Computed values

We ran PBEsol on LaYO4 in Cm and found that its effective mass of electrons is 1.23 m0.
We ran PBEsol on TaZr2TiN4 in Pmm2 and found that its bulk elastic modulus is 291 GPa.
When CsAgCdSe2 in Cmme is calculated with PBEsol, the atomic volume is 29.8 Å3/atom.
We ran PBEsol on Cr6PdPtN2 in Fm-3m and found that its DOS near E_F (about ±0.4 eV) is 1.267 states/eV per atom, its VRH shear modulus G is 163.7 GPa, its aggregate Young's modulus Y (VRH) is 414.7 GPa, its maximum zone-centre vibrational frequency of the computational cell is 681.8 cm^-1, its Poisson's ratio (Hill) is 0.267 and its longitudinal sound velocity v_l (polycrystalline) is 7.243 km/s.
When SrLa2AlC in P4/mmm is calculated with PBEsol, the formation enthalpy is -0.01 eV/atom.
When CuPt4Al5 in P4/m is calculated with TPSS, the DOS near E_F (about ±0.2 eV) is 0.315 states/eV per atom.
We ran PBEsol on Sc2Ru2Al in Immm (biaxially strained by +1.6% in the (001) plane) (remark: without LO-TO splitting) and found that its highest-frequency Γ mode without LO–TO splitting is 350 cm^-1.
In experiments on unstrained CoSi2 (Fm-3m), the volume is 12.87 Å³/atom (diffraction). When CaF2-type CoSi2 (biaxially strained by +2% in the (001) plane) is calculated with HSE06, the atomic volume is 12.6 Å3/atom.
When Ge2SiC in R3m is calculated with PBEsol (remark: doubtful: it relaxed to a cell whose proportions differ from the given one's by over 8%), the atomic volume is 16.4 Å3/atom.
We ran r2SCAN on Zr2RuVN4 in P3m1 and found that its formation enthalpy is -0.88 eV/atom.
When InGaAlVAs4 in Pm is calculated with LMBJ (remark: doubtful), the directionally averaged hole effective mass (harmonic mean) is 0.659 m0.
When Ta4VCN4 in P3m1 is calculated with r2SCAN, the DOS near E_F (about ±0.2 eV) is 0.329 states/eV per atom.
When KHI2 in I4/mcm is calculated with PBEsol, the bulk elastic modulus is 11 GPa.
When YNi2GeSb in I4mm is calculated with PET-OMat-S (machine-learned potential), the formation enthalpy is -0.61 eV/atom.
When NbPdGe in P63/mmc is calculated with HSE06, the DOS near E_F (about ±0.2 eV) is 0.331 states/eV per atom, the VRH shear modulus G is 66.02 GPa, the aggregate Young's modulus Y (VRH) is 177.9 GPa, the elastic stiffness constant C11 is 308.0 GPa, the elastic stiffness constant C12 is 178.5 GPa and the elastic stiffness constant C13 is 126.6 GPa.
When RaSrBiAsO6 in R3 is calculated with PET-MAD-S 1.6 (machine-learned potential) (remark: without LO-TO splitting), the highest-frequency Γ mode without LO–TO splitting is 638 cm^-1.